Calculated properties

Q: What does r²SCAN give for the lutetium aluminum oxide Lu3AlO (space group Pm-3m)?
A: The lattice parameter a is 4.586 Å, the calculated density is 9.775 g/cm3, the average distance from each atom to its closest neighbor is 2.483 Å and the mean nearest-neighbour (NN) distance of oxygen for a coordination number of 6 is 2.293 Å.

Task: estimate the r²SCAN result for La2Pd2Ag (space group Cmmm).
Answer: lattice parameter a 4.207 Å, cell parameter along the b axis 14.97 Å, lattice constant c 3.898 Å, calculated density 8.098 g/cm3, average distance from each atom to its closest neighbor 2.880 Å and mean nearest-neighbour (NN) distance of silver for a coordination number of 2 2.819 Å

Q: What does HSE give for the calcium zinc phosphide CaZnP (space group C2/m)?
A: The lattice parameter a is 9.831 Å, the cell parameter along the b axis is 4.076 Å, the lattice constant c is 6.536 Å, the calculated density is 3.523 g/cm3, the average distance from each atom to its closest neighbor is 2.619 Å and the angle between the a and c axes of the conventional cell is 100.9 °.

Q: What does HSE give for CuScS2 (space group I-42d)?
A: The lattice parameter a is 5.452 Å, the lattice constant c is 11.45 Å, the calculated density is 3.370 g/cm3, the average distance from each atom to its closest neighbor is 2.378 Å and the mean nearest-neighbour (NN) distance of copper for a coordination number of 4 is 2.354 Å.

Task: estimate the HSE result for rhombohedral BiAlO3 (space group R3c).
Answer: lattice parameter a 5.365 Å, lattice constant c 13.36 Å, calculated density 8.495 g/cm3, average distance from each atom to its closest neighbor 1.947 Å and mean nearest-neighbour (NN) distance of bismuth for a coordination number of 6 2.407 Å
Measurements on it find a = 5.375, c = 13.391 Å (powder) and a density of 8.201 g/cm³ (perovskite, from unit-cell volume).

Task: estimate the r²SCAN result for La2Lu2Ge2O (space group I4/mmm).
Answer: lattice parameter a 4.486 Å, lattice constant c 16.26 Å, calculated density 8.011 g/cm3, average distance from each atom to its closest neighbor 2.641 Å and mean nearest-neighbour (NN) distance of germanium for a coordination number of 9 3.162 Å

Task: estimate the GGA-PBEsol result for Nb4Mn3Fe (space group Pmmm).
Answer: lattice parameter a 3.032 Å, cell parameter along the b axis 4.278 Å, lattice constant c 8.532 Å, calculated density 8.888 g/cm3, average distance from each atom to its closest neighbor 2.612 Å and mean nearest-neighbour (NN) distance of niobium for a coordination number of 8 2.619 Å

Task: estimate the GGA-PBEsol result for intermetallic TiCo2Cu (space group P4/mmm).
Answer: lattice parameter a 3.681 Å, lattice constant c 3.349 Å, calculated density 8.390 g/cm3, average distance from each atom to its closest neighbor 2.488 Å and mean nearest-neighbour (NN) distance of copper for a coordination number of 12 2.526 Å

Task: estimate the r²SCAN result for the platinum silicide PtSi2 (space group Fm-3m).
Answer: lattice parameter a 5.765 Å, calculated density 8.711 g/cm3, average distance from each atom to its closest neighbor 2.496 Å and mean nearest-neighbour (NN) distance of silicon for a coordination number of 4 2.496 Å

Task: estimate the r²SCAN result for bismuth niobate (space group Cmc21).
Answer: lattice parameter a 3.916 Å, cell parameter along the b axis 15.09 Å, lattice constant c 5.635 Å, calculated density 7.297 g/cm3, average distance from each atom to its closest neighbor 2.013 Å and mean nearest-neighbour (NN) distance of bismuth for a coordination number of 7 2.464 Å
When BiNbO4 (phase not stated) is measured, the density is 7.297 g/cm³ (from XRD lattice parameters).

Q: What does GGA-PBEsol give for intermetallic CrRuFeGa (space group F-43m)?
A: The lattice parameter a is 5.797 Å, the calculated density is 9.502 g/cm3, the average distance from each atom to its closest neighbor is 2.510 Å and the mean nearest-neighbour (NN) distance of gallium for a coordination number of 8 is 2.510 Å.

Q: What does r2SCAN+D3(BJ) give for a 2D slab of zinc metastannate (2L, parallel orientation, O eclipsing O)?
A: The lattice parameter a is 3.243 Å, the average distance from each atom to its closest neighbor is 2.013 Å, the z_max − z_min of the atomic positions is 11.99 Å and the centre-to-centre interlayer spacing is 7.628 Å.